When B (Pnnm) is measured, the density is 2.52 g/cm³ (γ (orthorhombic)) and the bulk modulus is 227 GPa (γ (orthorhombic)). When B (amorphous) is measured, the Young's modulus is 440 GPa (in tension). When B (phase not stated) is measured, the shear modulus is 170 GPa (296 K, fiber) and the Poisson's ratio is 0.2.
Task: estimate the DFT (r2SCAN) result for gamma-orthorhombic elemental boron.
Answer: modulus of rigidity (G) 247 GPa, Young's modulus E 544 GPa, transverse contraction ratio 0.10, ρ<sub>calc</sub> 2.57 g/cm³, K 225 GPa and universal anisotropic index 0.07

Q: What does DFT (r2SCAN) give for tetragonal La<sub>2</sub>Ni<sub>4</sub>SbAs<sub>3</sub> (space group P-4m2, No. 115)?
A: The modulus of rigidity (G) is 50.2 GPa, the Young's modulus E is 132 GPa, the transverse contraction ratio is 0.31, the ρ<sub>calc</sub> is 8.00 g/cm³, the K is 118 GPa and the universal anisotropic index is 0.09.

Task: estimate the DFT (r2SCAN) result for Sr7Ca3 (space group C2/m).
Answer: modulus of rigidity (G) 8.4 GPa, Young's modulus E 21.1 GPa, transverse contraction ratio 0.25, ρ<sub>calc</sub> 2.35 g/cm³, K 14.0 GPa and universal anisotropic index 3.4

Q: What does DFT (r2SCAN) give for orthorhombic La<sub>4</sub>Al<sub>5</sub>Br<sub>2</sub> (space group Cmmm, No. 65)?
A: The modulus of rigidity (G) is 35.1 GPa, the Young's modulus E is 85.4 GPa, the transverse contraction ratio is 0.22, the ρ<sub>calc</sub> is 4.59 g/cm³, the K is 49.6 GPa and the universal anisotropic index is 0.63.

Task: estimate the DFT (r2SCAN) result for Ag5Rh2F12 (space group C2/m).
Answer: modulus of rigidity (G) 12.1 GPa, Young's modulus E 33.9 GPa, transverse contraction ratio 0.40, ρ<sub>calc</sub> 5.85 g/cm³, K 53.7 GPa and universal anisotropic index 4.3

Task: estimate the DFT (r2SCAN) result for monoclinic CaMg(TeO<sub>3</sub>)<sub>2</sub> (space group C2/c, No. 15).
Answer: modulus of rigidity (G) 18.7 GPa, Young's modulus E 48.4 GPa, transverse contraction ratio 0.29, ρ<sub>calc</sub> 4.17 g/cm³, K 38.5 GPa and universal anisotropic index 2.2

Task: estimate the DFT (r2SCAN) result for monoclinic La<sub>2</sub>ZnIn<sub>2</sub> (space group C2/m, No. 12).
Answer: modulus of rigidity (G) 31.4 GPa, Young's modulus E 78.8 GPa, transverse contraction ratio 0.26, ρ<sub>calc</sub> 6.72 g/cm³, K 53.6 GPa and universal anisotropic index 0.34

When AlF3 (R-3c) is measured, the bulk modulus is 53.06 GPa (powder, 295 K, diamond-anvil X-ray diffraction). When AlF3 (trigonal, R-3c) is measured, the density is 3.1 g/cm³.
Task: estimate the DFT (r2SCAN) result for AlF3 (space group Pm-3m).
Answer: modulus of rigidity (G) 84.4 GPa, Young's modulus E 210 GPa, transverse contraction ratio 0.24, ρ<sub>calc</sub> 3.00 g/cm³, K 136 GPa and universal anisotropic index 0.96

When LaCrS3 (monoclinic, P21/c) is measured, the density is 4.22 g/cm³ (single crystal, X-ray density).
Q: What does DFT (r2SCAN) give for LaCrS3 (space group Pnma)?
A: The modulus of rigidity (G) is 51.5 GPa, the Young's modulus E is 130 GPa, the transverse contraction ratio is 0.26, the ρ<sub>calc</sub> is 4.81 g/cm³, the K is 89.4 GPa and the universal anisotropic index is 0.31.

Q: What does r²SCAN+rVV10 give for rhombohedral SnSb<sub>3</sub> (space group R-3m, No. 166)?
A: The modulus of rigidity (G) is 20.4 GPa, the Young's modulus E is 51.2 GPa, the transverse contraction ratio is 0.25, the ρ<sub>calc</sub> is 6.72 g/cm³, the K is 29.4 GPa and the universal anisotropic index is 2.4.

Q: What does DFT (r2SCAN) give for orthorhombic Sr<sub>4</sub>Ge<sub>3</sub>Si (space group Pmm2, No. 25)?
A: The modulus of rigidity (G) is 31.5 GPa, the Young's modulus E is 76.1 GPa, the transverse contraction ratio is 0.21, the ρ<sub>calc</sub> is 4.34 g/cm³, the K is 43.1 GPa and the universal anisotropic index is 0.20.

Task: estimate the DFT (r2SCAN) result for Sc2RuInC (space group P4/mmm).
Answer: modulus of rigidity (G) 75.4 GPa, Young's modulus E 191 GPa, transverse contraction ratio 0.27, ρ<sub>calc</sub> 6.35 g/cm³, K 131 GPa and universal anisotropic index 0.72

Q: What does r²SCAN+U give for Ba2LaFe2O7 (space group I4/mmm)?
A: The modulus of rigidity (G) is 64.6 GPa, the Young's modulus E is 167 GPa, the transverse contraction ratio is 0.29, the ρ<sub>calc</sub> is 6.43 g/cm³, the K is 131 GPa and the universal anisotropic index is 0.20.

Q: What does r²SCAN+rVV10 give for monoclinic MgSb<sub>4</sub>Se<sub>7</sub> (space group C2/m, No. 12)?
A: The modulus of rigidity (G) is 18.9 GPa, the Young's modulus E is 47.4 GPa, the transverse contraction ratio is 0.25, the ρ<sub>calc</sub> is 5.48 g/cm³, the K is 28.9 GPa and the universal anisotropic index is 1.6.

Q: What does DFT (r2SCAN) give for cubic Ir<sub>3</sub>Sn<sub>7</sub> (space group Im-3m, No. 229)?
A: The modulus of rigidity (G) is 74.1 GPa, the Young's modulus E is 186 GPa, the transverse contraction ratio is 0.26, the ρ<sub>calc</sub> is 11.2 g/cm³, the K is 129 GPa and the universal anisotropic index is 0.01.

Task: estimate the DFT (r2SCAN) result for tetragonal Ta<sub>2</sub>Rh<sub>2</sub>GaSb (space group I-42d, No. 122).
Answer: modulus of rigidity (G) 75.8 GPa, Young's modulus E 200 GPa, transverse contraction ratio 0.32, ρ<sub>calc</sub> 11.4 g/cm³, K 185 GPa and universal anisotropic index 0.16

As measured, MnS2 (hauerite (pyrite type), Pa-3) has a density of 3.444 g/cm³ (calculated from lattice constants, X-ray cell). As measured, MnS2 (hauerite, Pa-3) has a bulk modulus of 76 GPa (powder, isothermal, static compression).
Q: What does r²SCAN+rVV10 give for trigonal manganese disulphide (MnS<sub>2</sub>) (space group P-3m1, No. 164)?
A: The modulus of rigidity (G) is 25.0 GPa, the Young's modulus E is 61.2 GPa, the transverse contraction ratio is 0.23, the ρ<sub>calc</sub> is 3.62 g/cm³, the K is 27.6 GPa and the universal anisotropic index is 5.9.

Q: What does DFT (r2SCAN) give for tetragonal Nb<sub>4</sub>NiSi (space group P4/mcc, No. 124)?
A: The modulus of rigidity (G) is 110 GPa, the Young's modulus E is 280 GPa, the transverse contraction ratio is 0.27, the ρ<sub>calc</sub> is 7.96 g/cm³, the K is 200 GPa and the universal anisotropic index is 0.03.

Q: What does DFT (r2SCAN) give for Sc2ZnIn (space group Fm-3m)?
A: The modulus of rigidity (G) is 37.8 GPa, the Young's modulus E is 97.4 GPa, the transverse contraction ratio is 0.29, the ρ<sub>calc</sub> is 5.48 g/cm³, the K is 77.1 GPa and the universal anisotropic index is 3.8.

Q: What does DFT (r2SCAN) give for tetragonal Hf<sub>2</sub>VRh (space group P4/mmm, No. 123)?
A: The modulus of rigidity (G) is 51.2 GPa, the Young's modulus E is 137 GPa, the transverse contraction ratio is 0.34, the ρ<sub>calc</sub> is 11.9 g/cm³, the K is 143 GPa and the universal anisotropic index is 0.92.

Task: estimate the r²SCAN+U result for triclinic Y<sub>4</sub>MgV<sub>3</sub>O<sub>12</sub> (space group P-1, No. 2).
Answer: modulus of rigidity (G) 91.5 GPa, Young's modulus E 236 GPa, transverse contraction ratio 0.29, ρ<sub>calc</sub> 5.38 g/cm³, K 184 GPa and universal anisotropic index 0.11

Task: estimate the r²SCAN+rVV10 result for tetragonal BaRhAgSb<sub>2</sub> (space group P4/nmm, No. 129).
Answer: modulus of rigidity (G) 34.9 GPa, Young's modulus E 91.1 GPa, transverse contraction ratio 0.31, ρ<sub>calc</sub> 8.00 g/cm³, K 78.3 GPa and universal anisotropic index 0.14

Task: estimate the r²SCAN+rVV10 result for orthorhombic K<sub>2</sub>PdP<sub>2</sub>S<sub>6</sub> (space group Pnma, No. 62).
Answer: modulus of rigidity (G) 9.4 GPa, Young's modulus E 23.8 GPa, transverse contraction ratio 0.27, ρ<sub>calc</sub> 2.67 g/cm³, K 17.0 GPa and universal anisotropic index 0.37

Q: What does DFT (r2SCAN) give for beta-NaCaAlF<sub>6</sub>?
A: The modulus of rigidity (G) is 26.1 GPa, the Young's modulus E is 69.2 GPa, the transverse contraction ratio is 0.32, the ρ<sub>calc</sub> is 2.92 g/cm³, the K is 65.4 GPa and the universal anisotropic index is 0.43.

Task: estimate the DFT (r2SCAN) result for orthorhombic La<sub>3</sub>CuAg<sub>3</sub> (space group Imm2, No. 44).
Answer: modulus of rigidity (G) 12.5 GPa, Young's modulus E 34.9 GPa, transverse contraction ratio 0.39, ρ<sub>calc</sub> 7.27 g/cm³, K 50.7 GPa and universal anisotropic index 0.75

Task: estimate the DFT (r2SCAN) result for rhombohedral Sc<sub>2</sub>ZrCu<sub>9</sub> (space group R-3m, No. 166).
Answer: modulus of rigidity (G) 46.2 GPa, Young's modulus E 124 GPa, transverse contraction ratio 0.35, ρ<sub>calc</sub> 7.38 g/cm³, K 134 GPa and universal anisotropic index 0.12

Q: What does DFT (r2SCAN) give for Sr8Mg2Ag (space group C2/m)?
A: The modulus of rigidity (G) is 7.2 GPa, the Young's modulus E is 18.7 GPa, the transverse contraction ratio is 0.30, the ρ<sub>calc</sub> is 2.96 g/cm³, the K is 15.8 GPa and the universal anisotropic index is 0.74.

Q: What does DFT (r2SCAN) give for rhombohedral AuSiP (space group R3m, No. 160)?
A: The modulus of rigidity (G) is 42.8 GPa, the Young's modulus E is 110 GPa, the transverse contraction ratio is 0.29, the ρ<sub>calc</sub> is 6.98 g/cm³, the K is 78.0 GPa and the universal anisotropic index is 3.4.

Q: What does r²SCAN+U give for Cu6CoF12 (space group P-1)?
A: The modulus of rigidity (G) is 24.2 GPa, the Young's modulus E is 65.7 GPa, the transverse contraction ratio is 0.36, the ρ<sub>calc</sub> is 5.01 g/cm³, the K is 75.2 GPa and the universal anisotropic index is 1.2.

Task: estimate the r²SCAN+rVV10 result for monoclinic La<sub>6</sub>AsS<sub>5</sub> (space group C2/m, No. 12).
Answer: modulus of rigidity (G) 44.4 GPa, Young's modulus E 113 GPa, transverse contraction ratio 0.28, ρ<sub>calc</sub> 5.70 g/cm³, K 84.2 GPa and universal anisotropic index 2.0

Task: estimate the DFT (r2SCAN) result for tetragonal TaMnIr<sub>2</sub> (space group P4/mmm, No. 123).
Answer: modulus of rigidity (G) 119 GPa, Young's modulus E 308 GPa, transverse contraction ratio 0.29, ρ<sub>calc</sub> 17.4 g/cm³, K 243 GPa and universal anisotropic index 0.44

Q: What does r²SCAN+U give for monoclinic Sr<sub>2</sub>Ni(BO<sub>3</sub>)<sub>2</sub> (space group C2/m, No. 12)?
A: The modulus of rigidity (G) is 52.8 GPa, the Young's modulus E is 137 GPa, the transverse contraction ratio is 0.30, the ρ<sub>calc</sub> is 4.71 g/cm³, the K is 108 GPa and the universal anisotropic index is 2.0.